Computed values

Calculations on a neutral S vacancy in BaHfS3 (Pm-3m) (40-atom cell) with PBE yield a mean outward shift of the defect site's first shell of neighbours of 0.131 Å and a largest shift of a host atom of 0.258 Å.
With HSE06+D3(BJ), we obtain for a sheet of GaInSe2 (P3m1) (3 ML) (remark: doubtful) an ionization energy of 5.70 eV.
With PBE, we obtain for Se substituting for P in Ga3NPAs (P3m1) (1 in 4) a density of states within about 0.4 eV of the Fermi level of 0.084 states/eV per atom.
With PBE, we obtain for a (001) film of AlSc2N3 (approx. thickness 13 Å, In instead of the outermost Sc) an electron affinity of 2.93 eV.
Experiment gives unstrained AlZr2 (I4/mcm) a = 6.854, c = 5.501 Å (powder, X-ray diffraction). With PBEsol, we obtain for AlZr2 (I4/mcm) (at a (001) biaxial strain of -0.8%) a lattice constant a of 6.731 Å and a lattice constant c of 5.363 Å.
With HSE06@PBE, we obtain for a (0 1 0)-oriented surface of GaAlAs2 (Cm) (t_film = 17.9 Å) an electron affinity of 3.60 eV.
With LDA, we obtain for an Al dopant on a Si site (Al_Si) (next to 1 Ge and 3 Sn) in Si2GeSn (R3m) (1-in-14 replacement) a substitution energy of 0.48 eV.
Calculations on a (0 1 0)-oriented surface of AgMo (P21/m) (t_film = 6.1 Å) with r²SCAN+SOC yield a density of states within about 0.2 eV of the Fermi level of 0.788 states/eV per atom.